Computed values

Formula	Symmetry	Functional	Spin moment of Fe [μB]	expt.
calcite-type FeBO3	R-3c	revPBE	3.77	ordered moment 4.7 μB (for Fe, 77 K)
ferberite (iron(II) tungstate)	-	GGA-PBEsol	3.23	ordered moment 4.75 μB (for Fe, 30 K, neutron powder diffraction)
diiron arsenide	P4/nmm	PBE0	3.14	ordered moment 1.28 μB (Cu2Sb type, for Fe, M(I) site)
Fe3Al	Fm-3m	vdW-DF2	2.40	ordered moment 2.14 μB (for Fe, Fe I site)